Calculated properties

When RaCrS2 [P4/nmm] (spins alternating (110) planes) is calculated with HSE03, the net spin moment is 0.00 μB per atom.
When NiGe2 [Cmce] ((010) in-plane biaxial strain of +1%) is calculated with MACE-MPA-0 (machine-learned potential), the V/N is 15.6 Å^3/atom.
When V5S4 [I4/m] (+1.2% biaxial strain in the (100) plane) is calculated with MACE-MPA-0 (machine-learned potential), the V/N is 14.2 Å^3/atom. In experiments on unstrained V5S4 (I4/m), the volume is 14.47 Å³/atom (diffraction).
We ran rVV10 on C18H10Br2N2O4 [P21/c] and found that its ρ is 2.090 g cm⁻³, its average distance from each atom to its closest neighbor is 1.220 Å, its unit cell dimension a is 12.11 Å, its b-axis length is 3.825 Å, its unit-cell edge length c is 17.86 Å and its angle between the a and c axes of the conventional cell is 113.3 °.
We ran DFT-r2SCAN on SnGeSe2 [P4/mmm] and found that its E_f is -0.24 eV per atom.
We ran DFT-PBEsol on PdNiCuSn [Pmmm] (+2.4% shear strain between [001] and [010]) and found that its N(E) within ~0.2 eV of EF is 0.434 states/eV per atom, its average electron speed at the Fermi level is 5.838 10⁵ m/s, its strain energy is 1.398 meV/atom and its τ_shear is 1.430 GPa.
When Ba2ScBiHf2O9 [Cmmm] is calculated with DFT-HSE06, the theoretical direct gap Eg,dir is 3.654 eV.
When Ba2GaO3Br [P4/nmm] (P = 6 GPa) is calculated with DFT-r2SCAN, the theoretical band-gap energy is 2.58 eV.
When CoNi3Si4 [R3] is calculated with DFT-HSE06, the theoretical band-gap energy is 0.00 eV.
We ran SevenNet-0 (machine-learned potential) on Pb2BiNbO6 [C2/m] (remark: without LO-TO splitting) and found that its highest-frequency Γ mode without LO–TO splitting is 663 cm-1.
We ran r²SCAN+rVV10 on PtNi2In [I-4m2] (remark: doubtful: it includes the strain energy of another functional's geometry) and found that its E_f is -0.21 eV per atom.
When SiTe [Cmc21] (-0.75% uniaxial strain along [001]) is calculated with r²SCAN+rVV10, the theoretical band-gap energy is 0.67 eV. In the lab, unstrained SiTe (amorphous) shows an optical gap of 1.24 eV (mobility edge to mobility edge transition, pump-probe reflectivity).